DFT results

the learned potential PET-MAD, at its own relaxed structure and not DFT's gives Ta5Ga7O10 [Cmmm, No. 65] a MLIP-relaxed volume of 16.32 Å^3/atom, a ML-potential energy of formation for structures optimised with the same potential of -1.862 eV atom⁻¹ and a ML-potential decomposition energy (negative if stable, all structures relaxed with the same potential) of 149 meV/atom. the learned potential PET-MAD, at its own relaxed structure and not DFT's predicts that InCu5 [F-43m, No. 216] has a MLIP-relaxed volume of 13.32 Å^3/atom, a ML-potential energy of formation for structures optimised with the same potential of 0.056 eV atom⁻¹ and a ML-potential decomposition energy (negative if stable, all structures relaxed with the same potential) of 80 meV/atom. the learned potential PET-MAD, at its own relaxed structure and not DFT's predicts that Zn3As2 [R3m] has a MLIP-relaxed volume of 20.29 Å^3/atom, a ML-potential energy of formation for structures optimised with the same potential of -0.193 eV atom⁻¹ and a ML-potential decomposition energy (negative if stable, all structures relaxed with the same potential) of 37 meV/atom. Measurements on Zn3As2 (Pn-3m) find a volume of 19.61 Å³/atom (diffraction). Measurements on Zn3As2 (phase not stated) find a formation enthalpy of -32.2 kcal/mol (298 K). the learned potential PET-MAD, at its own relaxed structure and not DFT's predicts that HfLaSbO5 [P21/c, No. 14] has a MLIP-relaxed volume of 15.49 Å^3/atom, a ML-potential energy of formation for structures optimised with the same potential of -2.994 eV atom⁻¹ and a ML-potential decomposition energy (negative if stable, all structures relaxed with the same potential) of 102 meV/atom. the learned potential PET-OMATPES, at its own relaxed structure and not DFT's predicts that Pt2Co4Ba [P-4, No. 81] has a MLIP-relaxed volume of 15.69 Å^3/atom, a ML-potential energy of formation for structures optimised with the same potential of -0.289 eV atom⁻¹ and a ML-potential decomposition energy (negative if stable, all structures relaxed with the same potential) of 104 meV/atom. the learned potential PET-MAD, at its own relaxed structure and not DFT's gives ordered CuTe0.5S0.5 [P-4m2, No. 115] a MLIP-relaxed volume of 20.69 Å^3/atom, a ML-potential energy of formation for structures optimised with the same potential of -0.197 eV atom⁻¹ and a ML-potential decomposition energy (negative if stable, all structures relaxed with the same potential) of -7 meV/atom. the learned potential PET-OMATPES, at its own relaxed structure and not DFT's gives LaYNiTe3 [Cmcm] a MLIP-relaxed volume of 27.72 Å^3/atom, a ML-potential energy of formation for structures optimised with the same potential of -1.399 eV atom⁻¹ and a ML-potential decomposition energy (negative if stable, all structures relaxed with the same potential) of 113 meV/atom. the learned potential PET-MAD, at its own relaxed structure and not DFT's predicts that Mo22Ge19 [P-1, No. 2] has a MLIP-relaxed volume of 15.51 Å^3/atom, a ML-potential energy of formation for structures optimised with the same potential of 0.001 eV atom⁻¹ and a ML-potential decomposition energy (negative if stable, all structures relaxed with the same potential) of 147 meV/atom.